DFT results

compound, symmetry, system, lab value, theory, remark, result
SrSi2, P-3m1, -, "SrSi2 (SrSi2 type, P4332): bulk modulus 50.3 GPa", PBEsol, -, compression modulus 59 GPa
AuCsPRb, Ama2, -, -, PBEsol, doubtful, total (electronic + ionic) dielectric constant 14.8
F₆HfSr, Fm3̄m, on the lattice of CaHfF6, -, HSE06, -, computed band-gap energy 9.60 eV
MoS₄V, Amm2, on the lattice of WMoS4, -, HSE06+D3(BJ), -, computed band-gap energy 0.00 eV
HfMoO₆V₂, R3, -, -, HSE06, doubtful, net magnetic moment μ 0.20 Bohr magnetons per atom
CdHgS2, P3m1, -, -, PET-OMAD-S (machine-learned potential), -, minimum optical phonon frequency ω_min at the Γ point (imaginary modes negative) 21.17 1/cm
Mg3Zn3GeO8, C2/m, -, -, r2SCAN, -, minimum optical phonon frequency ω_min at the Γ point (imaginary modes negative) 92.64 1/cm; mean electronic dielectric constant ε_∞ 3.575; direction-averaged n(0) 1.891
rhombohedral LaGaO3, R-3c, -, -, r2SCAN, -, minimum optical phonon frequency ω_min at the Γ point (imaginary modes negative) 36.03 1/cm; mean electronic dielectric constant ε_∞ 4.647; direction-averaged n(0) 2.156; optical birefringence (extraordinary minus ordinary) -0.052
GaAl5As6, C222, -, -, LDA, -, computed band-gap energy 1.31 eV
CaGa₂S₂Se₂, Cccm, on the lattice of SrGa2S2Se2, -, HSE12, -, computed minimum direct band gap 3.615 eV
HfPt₃S₈, P3̄m1, -, -, HSEsol, -, computed minimum direct band gap 1.712 eV
Sr6SiGeO2, Imm2, -, -, HSE06, -, average volume per atom 25.6 Å3/atom
Br₃CaCl₃SbTl, P1, -, -, ωB97X, -, computed band-gap energy 7.69 eV
Ag2ZnGeSeS3, Cm, -, -, PET-OMAD-S (machine-learned potential), -, average volume per atom 21.6 Å3/atom
GaNaSSe, I2₁2₁2₁, -, -, OFR2, -, enthalpy of formation -0.98 eV/atom
BiOPSr₄, I4mm, -, -, RS-DDH, -, computed minimum direct band gap 1.817 eV
P₂YZr, R3̄m, -, -, r2SCAN+SOC, -, enthalpy of formation -1.71 eV/atom
CdMg₂O₄Zn, R3̄m, -, -, N12, -, average volume per atom 10.1 Å3/atom
NbNi₄, I4/m, -, -, MS1, -, computed band-gap energy 0.00 eV
Mg₃Se₄Zn, Amm2, +2% biaxial strain in the (010) plane, -, PBEsol, -, total (electronic + ionic) dielectric constant 7.9
Sc2PdCu, P4/mmm, -, -, r2SCAN, -, "mean density of states in a window of roughly ±0.2 eV centred on E_F 0.700 states/eV per atom; ⟨v_F⟩ 5.279 10⁵ m/s; isotropically averaged Drude plasma energy 5.929 eV; ħω_p,ab 6.043 eV; Drude plasma energy ħω_p along the c axis 5.695 eV; direction-averaged ρλ 8.358 10⁻¹⁶ Ω m²"
As₂CuPtSr₂, P6̄m2, -, -, r2SCAN, -, phonon contribution to the c-axis resistivity at 300 K 1972 micro-ohm cm; electron-phonon coupling strength λ 0.500
antiperovskite Mn₃NPt, Pm3̄m, -, volume 12.53 Å³/atom (diffraction), HSE06, not the ground state, average volume per atom 13.2 Å3/atom
Al₃N₆Sc₂Y, P3̄m1, -, -, r2SCAN, -, enthalpy of formation -1.60 eV/atom